| Crystal | Symmetry | Case | Functional | Remark | Result | experiment |
|---|---|---|---|---|---|---|
| MnP-type IrSi | Pnma, No. 62 | (001) facet, 9.4 Å thin film | PBE | doubtful: it includes the strain energy of another functional's geometry | surface energy 2.28 J/m2 | - |
| tetragonal ZrO2 | P4_2/nmc, No. 137 | (100) facet, 8.9 Å thin film | PBE | - | calculated band gap 3.09 eV | bulk ZrO2 (tetragonal, P42/nmc): band gap = 5.8 eV |
| tetragonal ThCu2Si2 | I4/mmm, No. 139 | - | r2SCAN+D3(BJ)-ATM | - | volume 16.4 Å³/atom | - |
| Ga2SeS | - | ultrathin sheet | r2SCAN | doubtful | electron affinity 3.52 eV | - |
| tetragonal HfGeO4 | I4_1/a, No. 88 | neutral V_Ge, 24-atom simulation cell, with respect to the elemental phases | PET-OMat-S (machine-learned potential) | - | formation energy 10.44 eV | - |
| orthorhombic FeNi3B2 | Fmm2, No. 42 | (110) facet, 3.6 Å thin film | PBEsol | not the ground state | surface energy 2.65 J/m2 | - |
| Sn3PtS8 | R-3m | - | PBEsol | - | volume 22.5 Å³/atom | - |
| lonsdaleite (C) | - | (0001) facet, d_slab = 8.3 Å, hydrogen termination | non-SCC DFTB+LJ (tight binding) | - | calculated smallest direct gap 8.244 eV | bulk C (diamond, Fd-3m): smallest direct gap = 7.3 eV |
| CdI2-type MgBr2 | P-3m1, No. 164 | ultrathin sheet, 1 layer thick | PET-OMat-S+D3(BJ) (machine-learned potential) | - | cleavage energy 0.20 J/m2 | - |
| rhombohedral CoNiSi4 | R-3m, No. 166 | (10-10) facet, 6.5 Å thin film | r2SCAN | - | surface energy 1.99 J/m2 | - |
| rhombohedral Ag | R-3m, No. 166 | - | WC | - | density of states within about 0.2 eV of the Fermi level 0.285 states/eV per atom; mean Fermi velocity 12.85 10⁵ m/s | - |
| Nb4AsP3 | C2 | - | rSCAN | doubtful: the average over energy may be far from the value at the Fermi level itself, and can even change the other way | density of states within about 0.4 eV of the Fermi level 0.239 states/eV per atom | - |
| trigonal LuF3 | P-3m1, No. 164 | (11-20) facet, 3.9 Å thin film | PW91 | - | electron affinity 2.01 eV | - |
| orthorhombic HfReS2Te2 | Imm2, No. 44 | - | PBE | - | calculated band gap 0.00 eV | - |
| hexagonal YN | P6_3/mmc, No. 194 | O_N, 1-in-24 replacement | PBEsol | - | substitution energy -3.03 eV | - |
| monoclinic ZrTiO4 | P2/c, No. 13 | - | AM05 | - | formation energy -3.28 eV/atom | ZrTiO4 (alloy, Pbcn): formation enthalpy = -2024 kJ/mol (298 K, oxide-melt solution calorimetry) |
| orthorhombic Pd3PtS4 | Fmmm, No. 69 | - | MACE-MPA-0 (machine-learned potential) | - | volume 19.3 Å³/atom | - |
| hexagonal ZrWC2 | P-6m2, No. 187 | (11-20) facet, 4.6 Å thin film | WC | - | density of states within about 0.2 eV of the Fermi level 0.792 states/eV per atom | - |
| tetragonal PbSi3Ge4 | P-4m2, No. 115 | neutral Si_Ge (next to 2 Pb and 2 Si), periodic cell with 32 atoms | PBE | - | density of states within about 0.4 eV of the Fermi level 0.105 states/eV per atom | - |
| Ca2InN | P21/m | S substituting for N, 1 in 8 | MACE-MPA-0 (machine-learned potential) | - | substitution energy -1.95 eV | - |
| tetragonal Co2Pd | I4/mmm, No. 139 | (110) facet, 3.7 Å thin film | PBE | - | surface energy 1.93 J/m2 | - |
| trigonal HfSnS2Se2 | P3m1, No. 156 | I_S (next to 3 Hf), 1-in-8 replacement | PBEsol | - | calculated widest gap near the Fermi level 0.551 eV; calculated gap between filled and empty levels 0.000 eV | - |
| monoclinic Mo2PAs3 | Cm, No. 8 | Si_As (site 1 of 3), with 5.56% silicon | PBE | - | density of states within about 0.4 eV of the Fermi level 0.337 states/eV per atom | - |
| orthorhombic B3P2N | Cmc2_1, No. 36 | - | r2SCAN+D4 | - | calculated band gap 1.86 eV | - |